Calculated properties

Crystal  Space group  Case  Functional  Remark  Result  experimental value
tetragonal CuAlO2  I-42d  -  PBEsol  -  E_form -1.89 eV atom⁻¹  -
Sc6PtAl2  P-62m  -  PET-OMAD-S (machine-learned potential)  -  E_form -0.52 eV atom⁻¹  -
cubic ordered In0.75Al0.25N  P-43m  +1% isotropic strain within the (001) plane  PBEsol on HSE06 bands + spin-orbit coupling  -  one-third of the trace of the electron mobility tensor at 300 K 1759 cm²/(V s); 300 K electron mobility averaged within the strain plane 1757 cm²/(V s); electron drift mobility at 300 K, perpendicular to the strain plane 1763 cm²/(V s); directionally averaged hole mobility at 300 K 19.90 cm²/(V s); average μ_h in the strain plane at 300 K 19.38 cm²/(V s); component of the hole mobility tensor normal to the strained plane at 300 K 20.94 cm²/(V s)  In0.75Al0.25N (alloy, P63mc): electron mobility 2 cm²/(V s) (film, 8e+19 carriers per cm³, RF reactive magnetron sputtered near 300 °C)
chalcopyrite ZnGeSb2  I-42d  -  LAK  doubtful: it includes the strain energy of another functional's geometry  E_form -0.09 eV atom⁻¹  -
ZrVZn  P4/nmm  at 2.5 GPa  PBEsol  -  calculated electronic band gap 0.00 eV  -
zinc-blende SiC  -  -  PBEsol  -  average volume per atom 10.4 Å³ per atom  volume 10.35 Å³/atom (diffraction)
rhombohedral KRhTe2  R-3m  -  PBEsol  doubtful  mean clamped-ion dielectric constant 16.65; direction-averaged n(0) 4.081  -
TeSe3O  P1  -  r2SCAN  -  E_form -0.22 eV atom⁻¹  -
hexagonal Nb2SiC  P6_3/mmc  constrained to the Nb2GaC lattice  MS0  -  D(E) averaged from about 0.2 eV below to about 0.2 eV above E_F 0.515 states/eV per atom  -
BiScO3  R-3  -  rVV10  -  E_form -2.50 eV atom⁻¹  -
cubic TiAuCuZn  F-43m  -  LDA  -  average volume per atom 14.0 Å³ per atom  -
CuC4N2H4Cl2  C2/m  at 1.5 GPa  r2SCAN+D4  -  net magnetic moment μ 0.08 μ_B/atom  -